Calculated properties

Compound & Space group & Case & observed & Functional & Remark & Result \\
\hline
CrB-type niobium monoboride & Cmcm & - & volume = 11.39 Å³/atom (diffraction) & vdW-DF3-opt2 & - & volume 11 Å³/atom \\
Al3InSi2S2 & C2 & - & - & PET-MAD-S 1.6 (machine-learned potential) & - & volume 23 Å³/atom \\
aluminum monoxycarbide & R-3m & - & - & DFT (PBEsol) & - & bulk modulus 194 GPa \\
β-selenium dioxide & - & biaxially strained by -0.8% in the (001) plane & unstrained SeO2 (P42/mbc): volume = 14.65 Å³/atom (173 K, diffraction) & rVV10 & - & volume 15 Å³/atom \\
SrCo2O3 & Cmmm & - & - & WC & doubtful & largest spin moment on one atom 1.498 μB \\
Ga2AlP2N & Imm2 & - & - & PBEsol+D3(BJ) & doubtful: it includes the strain energy of another functional's geometry & energy of formation -0.5 eV/atom \\
Ag2SnSb & R3m & - & - & HISS & - & computed band gap 0.0 eV \\
PdSnTe4 & C2/m & - & - & r²SCAN+D3(BJ) & - & volume 28 Å³/atom \\
SrMgAgSn2 & I-4m2 & -1.5% uniaxial strain along [001] & - & OFR2 & - & volume 26 Å³/atom \\
B2 nickel monoaluminide & - & - & - & DFT-LDA & - & density of states within about 0.2 eV of the Fermi level 0.397 states/eV per atom; mean Fermi velocity 7.233 10⁵ m/s \\
D03 Fe3Ge & - & - & - & r2SCAN meta-GGA & - & lowest optical phonon at the zone centre (negative if imaginary) 197.8 cm⁻¹ \\
NBrCl & P-1 & - & - & HSE06+D3 & - & computed smallest direct gap 3.310 eV \\